## tantalum niobium carbide TaNbC₂ (P-6m2, No. 187), (11-20) face, slab thickness = 7.4 Å
r2SCAN results
E_surf: 2.48 J/m^2

## iron nickel silicide FeNiSi₂ (P2₁, No. 4)
PET-OMat-S (machine-learned potential) results
volume: 11.0 A^3/atom

## Ti9Se2 (Pbam), (010) surface, 15.3 Å film
PBEsol results
electronic density of states near the Fermi level (within about 0.2 eV): 1.288 states/eV per atom

## hafnium tantalum selenide HfTaSe₄ (P2/m, No. 10)
LDA results
lowest optical phonon frequency at Γ (imaginary shown as negative): 78.43 cm^-1

## fergusonite LaNbO4 (C2/c), Y substituting for La, 1 in 4
PBE results
lattice parameter along the a axis: 7.588 angstrom
unit-cell edge length b: 11.55 angstrom
cell parameter along the c axis: 5.369 angstrom
⟨d⟩ from the doped site to its 8 NNs: 2.417 angstrom
ΔV_atom/V_atom: -3.228 %

## NbSTe, atomically thin sheet
PBE results
E_vac − EF: 5.05 eV

## η-AuSn₄ (001) surface (Ccce, No. 68), slab thickness = 9.8 Å
SevenNet-0 (machine-learned potential) results
E_surf: 0.23 J/m^2

## tantalum oxide Ta₂O₅ (Cmmm, No. 65), (110) face, slab thickness = 3.7 Å
optB88-vdW results
theoretical direct band gap: 2.763 eV
experiment: bulk Ta2O5 (Amm2): band gap 4.0 eV (powder, diffuse reflectance)